DFT results

| Crystal | Symmetry | Case | Functional | Remark | Atomic volume [Å3/atom] | measured |
|---|---|---|---|---|---|---|
| monoclinic In$_{4}$Se$_{5}$S | Cm | +1.2% uniaxial strain along [010] | HSE06+D3(BJ) | - | 24.3 | - |
| hexagonal NaPt$_{3}$B (sodium platinum boride) | P6/mmm | - | PBEsol | - | 14.6 | volume = 14.67 Å³/atom (diffraction) |
| Al2PSb | R3m | +1.5% uniaxial strain along [0001] | HSE06 | - | 24.9 | - |
| RuAl | P4/mmm | - | r²SCAN | - | 13.3 | RuAl (Pm-3m): volume = 13.39 Å³/atom (diffraction) |
| rhombohedral LiAl$_{2}$BiO$_{6}$ (lithium aluminum bismuth oxide) | R3 | - | PBEsol | - | 10.0 | - |
| cubic Zr$_{3}$InC (zirconium indium carbide) | Pm-3m | - | r2SCAN-L | - | 19.1 | - |
| orthorhombic Fe$_{2}$RuOsSr$_{2}$Si$_{4}$ | C222 | - | r²SCAN | not the ground state | 17.7 | - |
| orthorhombic TeO$_{2}$ | P2$_{1}$2$_{1}$2$_{1}$ | - | r²SCAN | - | 15.8 | volume = 15.23 Å³/atom (diffraction) |